In5P3S3 (Pmm2) by r2SCAN => volume 27 Å³/atom
Ba₂CdAsBi (Cmc2₁) by PBEsol => volume 35 Å³/atom
Sr₄Ag₆AlGaSn₈ (I-42m) by PBEsol => volume 25 Å³/atom
Mg₃Ni₂In₂ (R-3m) by PET-OMat-S (machine-learned potential) => volume 18 Å³/atom
CaMgS₂ (Cmcm) by SG4 => volume 22 Å³/atom
Ba₂Lu₂O₅ (C2/m) by HSE06 => volume 18 Å³/atom
In₂GeSTe₂ (I4mm) by PET-OMAD-S (machine-learned potential) => volume 26 Å³/atom
strontium sulfide (P6₃/mmc) by MACE-MPA-0 (machine-learned potential) => volume 28 Å³/atom [measured: SrS (Fm-3m): volume 27.26 Å³/atom (diffraction)]